{"formula": "ThNF", "sg": "Pmmn", "xc": "HSE", "calculated minimum direct energy gap [eV]": 2.88, "calculated density [g/cc]": 9.05, "formation energy with respect to competing phases [meV per atom]": 125, "experimental value": "ThNF (R-3m): band gap = 3.0 eV (approximate experimental value)"}